First-principles data

| Crystal | Space group | Case | Theory | Result | experimental value |
|---|---|---|---|---|---|
| FePdB | Ima2 | - | DFT (PBE) | net spin moment 0.8 μB/atom | - |
| Ru₂CoNi intermetallic | P6̄m2, no. 187 | - | DFT (PBEsol) | ΔEf 0.1 eV per atom | - |
| zincblende AlSb | - | - | DFT (PBE) | Voigt-Reuss-Hill Poisson ratio ν_VRH 0.257; estimated Vickers hardness (empirical correlation) 4.343 GPa; aggregate compressional wave velocity VP 4.638 km s⁻¹; S-wave velocity of the polycrystalline material 2.655 km s⁻¹; θD from elastic constants 281.8 K | Poisson's ratio = 0.33 (zincblende), Knoop hardness = 4 GPa, longitudinal speed of sound = 4.85 km/s (298 K), transverse speed of sound = 2.84 km/s, Debye temperature = 292 K (referred to 0 K) |
| cubic PbTiO₃ | - | initialized in Pm-3m symmetry | DFT (PBEsol) | computed minimum direct band gap 1.561 eV | - |
| barium titanium tin oxide (Ba₃Ti₂SnO₉) | Cmmm, no. 65 | (010) plane strained biaxially by -0.75% | DFT (PBEsol) | distance from Ba to its farthest first-shell neighbor 2.906 Å; lattice strain perpendicular to the (010) planes 0.455 % | - |
| Ca2TiGeN4 | I-4 | -3% biaxial strain in the (001) plane, other dimensions held | DFT (PBE) | hole effective mass mh* harmonically averaged over directions 2.041 m_e; ΔE vs. the undeformed cell 26.64 meV atom⁻¹; mean in-plane stress σ∥ (positive = tensile) -10.73 GPa | - |
| tantalum nitride (TaN) | P6̄2m, no. 189 | - | DFT (r2SCAN) | electronic DOS in a window of about ±0.2 eV centered on the Fermi energy 0.086 states/eV per atom | - |
| CaCO₃ | P321, no. 150 | - | DFT (PBEsol) | atomic volume 12 Å³/atom | CaCO3 (R-3c): volume = 12.20 Å³/atom (diffraction) |